First-principles data

Formula	Space group	Case	Method	Remark	Result	experiment
Ga2Se2S	Cm	on the lattice of Sb2Se2S	r2SCAN+rVV10	doubtful: a control may not isolate what it is meant to, or may not be quite as described	directionally averaged hole effective mass (harmonic mean) 1.466 m_e; G_Hill 4.94 GPa; VRH Young's modulus 12.70 GPa	-
Al3 In2 P5	R3m, no. 160	-	DFT-LDA	-	electron effective mass 0.35 m_e	-
C6H8N2O2	P21/c, no. 14	pressure: 1.5 GPa	r2SCAN+D3(BJ)	-	cell length a 3.771 Å; lattice constant b 8.723 Å; c lattice constant 8.669 Å; D_calc 1.661 g/cc; mean nearest-neighbor separation 1.161 Å; minimum first-shell distance around C 1.082 Å	C6H8N2O2 (P21/c): a = 3.997, b = 8.918, c = 8.925 Å (single crystal, 173 K, single-crystal X-ray diffraction, on the paper's own axes)
HfAuMn	I4mm	-	HSE06 hybrid DFT	not the ground state	formation energy from the elements -0.31 eV/atom	-
Mg3 Se2 Te3 Zn2	Imm2, no. 44	-	r2SCANh	-	computed Eg (direct) 2.767 eV	-
Ca1 O8 P2 Ti1	C2/m, no. 12	+3.6% (100) biaxial strain	HSE06 hybrid DFT	-	optical absorption threshold at 10 per micron 4.593 eV; reflectance (589 nm) 8.440 %; 589 nm refractive index 1.819; k (589 nm) 0.000; 193 nm refractive index 1.813; k (193 nm) 0.498	-
Zr2MoAu	P4/mmm	-	r2SCAN meta-GGA	-	formation energy from the elements -0.38 eV/atom	-
As2 In3 Na1 Se2	P-4m2, no. 115	in the CuIn3As2Se2 lattice	DFT-LDA	-	computed Eg (direct) 0.600 eV	-
Nb1 Re2 S4 Se2	P3m1, no. 156	-	LAK	doubtful: it includes the strain energy of another functional's geometry	formation energy from the elements -0.49 eV/atom	-
Ge4Sn2Te3Se3	C2/m	-	r2SCAN meta-GGA	-	D_calc 5.862 g/cc; mean nearest-neighbor separation 2.768 Å; cell length a 21.99 Å; lattice constant b 4.192 Å; c lattice constant 7.416 Å; angle β between the conventional lattice vectors a and c 107.9 °	-
Pd1 Pt3 Se8	P2/m, no. 10	-	CHGNet 0.3.0 (machine-learned potential)	doubtful: it includes the strain energy of another functional's geometry	energy relative to the ordered R-3m structure 2.441 meV per atom	-
Mn5 Pt1	P-62m, no. 189	-	SevenNet-l3i5 (machine-learned potential)	-	elastic stiffness c44 60.20 GPa; Poisson's ratio νH in the Hill approximation 0.380; longitudinal sound velocity vl (polycrystalline) 5.926 km/s; transverse sound velocity vt of the polycrystalline aggregate 2.607 km/s; Debye temperature derived from elastic moduli 383.7 K	-
Cr1 Nb5	Cmmm, no. 65	-	DFT (PBEsol)	-	atomic volume 16.5 Å^3/atom	-
Al3 Mn1 Ni2 Y3	P-62m, no. 189	-0.75% (0001) biaxial strain	MS-B86bl	-	electronic density of states near the Fermi level (within about 0.2 eV) 0.653 states/eV per atom; spin polarization near EF 17.36 %; maximum spin magnetic moment on a single atom 3.038 μ_B	-
Co1 Cu1 Rh1 Ti1	F-43m, no. 216	-	DFT (PBEsol)	-	elastic stiffness c12 195.9 GPa; elastic stiffness c44 105.9 GPa; maximum spin magnetic moment on a single atom 0.538 μ_B; Poisson's ratio νH in the Hill approximation 0.377	-
Pd6Cu2B	Fm-3m	+3% biaxial strain in the (001) plane, other dimensions held	OFR2	-	electronic density of states near the Fermi level (within about 0.2 eV) 0.551 states/eV per atom	-